Simulation summary

[HSE06@PBE] ordered Sn0.5Si0.5Se2 [Fmm2]: calculated smallest direct gap = 1.811 eV
[PET-MAD-S 1.6 (machine-learned potential)] ScAlGa6O12 [P1], +0.75% biaxial strain in the (001) plane: energy relative to the unstrained cell = 1.163 meV/atom, mean in-plane stress, positive in tension = 2.330 GPa
[PBE+D3(BJ)] ordered AlSe0.5S0.5 [P-6m2]: hole mass (harmonic mean over directions) = 0.516 m_e, shear modulus (Hill average) = 19.90 GPa, Young's modulus (Hill average) = 49.57 GPa, elastic constant C11 = 102.4 GPa, elastic constant C12 = 27.70 GPa
[PBEsol] ordered Ba0.5Sr0.5ZrO3 [Pmm2], ε_[001] = -1.5%, uniaxial: electron effective mass = 0.52 electron masses
[PET-OMAD-S (machine-learned potential)] Ba2Ge [Pnma]: formation energy = -0.52 eV per atom
[CHGNet 0.3.0+D3(BJ) (machine-learned potential)] zinc blende aluminum phosphide: volume = 20.2 Å³ per atom
[MACE-MPA-0+D3(BJ) (machine-learned potential)] cubic Ba2BiTaO6 [Fm-3m]: longitudinal speed of sound in a polycrystal = 5.170 km/s, transverse speed of sound in a polycrystal = 2.574 km/s, elastic Debye temperature = 339.8 K
[PBE] ScTaB4 [Pmmm], -0.5% biaxial strain in the (001) plane: density of states within about 0.2 eV of the Fermi level = 0.114 states/eV per atom, energy relative to the unstrained cell = 0.964 meV/atom, mean in-plane stress, positive in tension = -3.167 GPa
[PBE] AuNiPdSn [P3m1]: volume = 18.7 Å³ per atom
[PBEsol] monoclinic rubidium tantalate, ε_[010] = +1.2%, uniaxial: longest distance from O to its first shell of neighbours = 2.073 Å, mean transverse strain = -0.373 %
[SevenNet-0 (machine-learned potential)] O7Sc2Zr2 [Fd-3m]: shear modulus (Hill average) = 68.72 GPa, Young's modulus (Hill average) = 182.3 GPa, elastic constant C11 = 314.3 GPa, elastic constant C12 = 104.9 GPa, elastic constant C44 = 51.51 GPa
[PBEsol] FePt [Pm-3m] (remark: not the ground state): volume = 13.8 Å³ per atom; vs experiment: FePt (P4/mmm): volume 13.80 Å³/atom (diffraction)
[PBE] BaMgC2O6 [R-3m], +0.75% biaxial strain in the (10-10) plane (remark: without LO-TO splitting): highest zone-center phonon = 1418 cm⁻¹
[PBE] tungsten disulfide (WS2), 2D sheet, in-plane strain: +1.5%, biaxial (remark: without LO-TO splitting): highest zone-center phonon = 422 cm⁻¹
[r2SCAN] La2Ti2O7 [Cmc21], +3.6% shear strain between [010] and [100]: energy relative to the unstrained cell = 3.897 meV/atom, shear stress = 2.729 GPa
[PBE] wurtzite BAs [P63mc]: density = 5.114 g/cm³, mean distance to the nearest neighbour = 2.079 Å, lattice constant a = 3.387 Å, lattice constant c = 5.605 Å, shortest distance from B to another atom = 2.079 Å; vs experiment: BAs (F-43m): density 5.22 g/cm³